Calculated properties

tetragonal cadmium tin zinc telluride (CdSnZn₂Te₄) (I4̄) (-0.75% uniaxial strain parallel to [001]) was studied in evGW@r²SCAN, where its calculated bandgap energy equals 1.2 eV.
tetragonal magnesium gallium selenide (I4̄2m) was studied in evGW0@r²SCAN, where its calculated bandgap energy equals 2.7 eV. When MgGa2Se4 (defect chalcopyrite-like, tetragonal, I-4) is measured, the band gap is 2.96 eV (powder, 300 K, UV-Vis-NIR diffuse reflectance).
Within PBEsol, trigonal hafnium vanadium indium carbide (HfVInC) (P3̄m1) (same cell size and shape as TiVInC) is found to have a calculated bandgap energy of 0.0 eV.
Within HSE06, monoclinic tantalum manganese chromium sulfide (TaMnCrS₆) (Cm) is found to have a calculated bandgap energy of 0.4 eV.
monoclinic indium gallium nitride (In₄GaN₅) (C2/m) was studied in SOGGA, where its calculated bandgap energy equals 0.2 eV. When Ga0.2In0.8N (alloy, P63mc) is measured, the band gap is 0.98 eV (film, 10 K, photoluminescence).
Within r2SCAN, rhombohedral Ba₂BN₂H (R3̄m) is found to have a calculated bandgap energy of 3.0 eV.
Within HSE06, rhombohedral cadmium lead sulfide (Cd₄PbS₅) (R3m) (same cell size and shape as Cd₄HgS₅) is found to have a calculated bandgap energy of 2.1 eV.
Ba2YTaO6 (I4/m) was studied in RS-DDH, where its calculated bandgap energy equals 5.7 eV. As measured, Ba2YTaO6 (Fm-3m) has a band gap of 4.6 eV (powder, diffuse reflectance).